Simulation summary

Cu2HgGeSeTe3 [Cm] by vdW-DF3-opt1 → calculated VBM–CBM gap 0.00 eV
1T-PtTe2, (0001) in-plane biaxial strain of -1% by DFT-HSE06 → calculated VBM–CBM gap 0.00 eV [experiment: PtTe2 (1T monolayer, P-3m1): band gap = 0.51 eV (monolayer, film, scanning tunneling spectroscopy)]
In2AlAs2Sb [P-3m1], (0001) in-plane biaxial strain of -0.5% by DFT-HSE06 → calculated VBM–CBM gap 0.00 eV
Ca2LaPt2PdCd3 [Amm2] by DFT-HSE06 → calculated VBM–CBM gap 0.00 eV
Pb4AtI7 [Cm] by DFT-r2SCAN → calculated VBM–CBM gap 2.53 eV
magnesium zinc telluride MgZn5Te6 [P3m1] by PBE0@PBE → calculated VBM–CBM gap 2.92 eV
sodium cadmium indium selenide NaCd2InSe4 [I-42m] by HSE12s → calculated VBM–CBM gap 2.02 eV
γ-GaSe [R3m], +0.5% uniaxial deformation along [11-20] by optB88-vdW → calculated VBM–CBM gap 0.91 eV [experiment: unstrained GaSe (R3m): band gap = 2.1 eV (Photoluminescence)]
GeBi2Se2Te2 [R-3m] by rSCAN → calculated VBM–CBM gap 0.00 eV
ordered Ti0.5Zr0.5S1.75Se0.25 [P3m1] by DFT-PBEsol → calculated VBM–CBM gap 0.00 eV
C3H3BrN2O3 [P2_1/m], at a pressure of 2 GPa by CAM-B3LYP → calculated VBM–CBM gap 7.04 eV
MnP-type PdSi [Pnma], +2.25% uniaxial strain along [010], other dimensions held by DFT-PBEsol → calculated VBM–CBM gap 0.00 eV [experiment: unstrained PdSi (B31, Pnma): band gap = 0 eV (a metal, no gap)]
Li5HCl4 [I4/mmm], +1% uniaxial strain along [110] by HSE03 → calculated VBM–CBM gap 5.60 eV
BaAg2SnSSe3 [Cm] by DFT-HSE06 → calculated VBM–CBM gap 0.81 eV
Mn2NiSn3 [Cmmm] by DFT-r2SCAN → calculated VBM–CBM gap 0.00 eV
tantalum silicide Ta2Si [I4/mcm], +2.4% uniaxial deformation along [110] by vdW-DF3-opt1 → calculated VBM–CBM gap 0.00 eV [experiment: unstrained Ta2Si (I4/mcm): band gap = 0 eV (metallic, no gap)]
InAlBP3 [Imm2] by DSH → calculated VBM–CBM gap 1.25 eV
CoPt2Cu5 [I4/mmm], on the lattice of CoPt2Ni5 by DFT-r2SCAN → calculated VBM–CBM gap 0.00 eV
PoCl2 [P4/mmm], Pmmm initial structure by HISS → calculated VBM–CBM gap 0.00 eV
FeNb2S6 [Cm], +0.8% uniaxial strain along [010] by vdW-DF-C09 → calculated VBM–CBM gap 1.13 eV
MgAg2ZrSe4 [I-4] by DFT-HSE06 → calculated VBM–CBM gap 2.58 eV
TaTi3Se6Te2 [P-6m2] by HSE06+D3(BJ) → calculated VBM–CBM gap 0.00 eV
rhenium telluride ReTe2 [P-6m2], in the WTe2 lattice by HSEsol → calculated VBM–CBM gap 0.00 eV
vanadium nitride V6N [P-31m] by OFR2 → calculated VBM–CBM gap 0.00 eV
SiTe [Cm] by DFT-HSE06 → calculated VBM–CBM gap 0.89 eV [experiment: SiTe (amorphous): optical gap = 1.24 eV (mobility edge to mobility edge transition, pump-probe reflectivity)]
Al4B3P7 [Imm2], on the lattice of Al4B3As7 by DFT-HSE06 → calculated VBM–CBM gap 1.79 eV
RbCoC4O4 [I-4], in the CsCoC4O4 lattice by DFT-PBEsol → calculated VBM–CBM gap 3.79 eV
ordered Sr0.5Ca0.5S0.5Se0.5 [R3m] by B1WC → calculated VBM–CBM gap 3.04 eV
Co2NiAl4 intermetallic [R-3m] by LAK → calculated VBM–CBM gap 0.00 eV
NpSbSe [P4/nmm] by DFT-HSE06 → calculated VBM–CBM gap 0.00 eV
Mg2Cd2TeSe3 [Cm] by DFT-HSE06 → calculated VBM–CBM gap 2.20 eV
Y4Pd2ZnGa [R-3m] by PBEsol+DMFT → calculated VBM–CBM gap 0.00 eV